Ba3Fe3NbSi2O14 (P321, #150) | r²SCAN+U | V/N: 15 Å³/atom
Ta2VSe2S4 (Cm, #8) | r²SCAN+rVV10 | V/N: 20 Å³/atom
ilmenite-type potassium metaantimonate | r²SCAN+rVV10 | V/N: 15 Å³/atom [measured: volume 15.11 Å³/atom (diffraction)]
SrAgSb (P6_3/mmc, #194) | DFT-r2SCAN | V/N: 29 Å³/atom [measured: volume 27.93 Å³/atom (diffraction)]
Ag16Ga7SbB8S32 (I-4) | r²SCANh | V/N: 19 Å³/atom
KTlCO3 (P-3m1) | r²SCAN+rVV10 | V/N: 16 Å³/atom
InZr6N4 (Cmcm) | DFT-r2SCAN | V/N: 15 Å³/atom
Fe3Rh3Ge2 (Pmmm, #47) | DFT-r2SCAN | V/N: 13 Å³/atom
Li2(BF4)F (I4_1/amd, #141) | DFT-r2SCAN | V/N: 10 Å³/atom
ScAsSe (Pnma, #62) | DFT-r2SCAN | V/N: 20 Å³/atom
orthorhombic calcium chloride (Pnnm, #58) | DFT-r2SCAN | V/N: 28 Å³/atom [measured: volume 28.09 Å³/atom (diffraction)]
cryolite-type Na3CuF6 | r²SCAN+U+rVV10 | V/N: 12 Å³/atom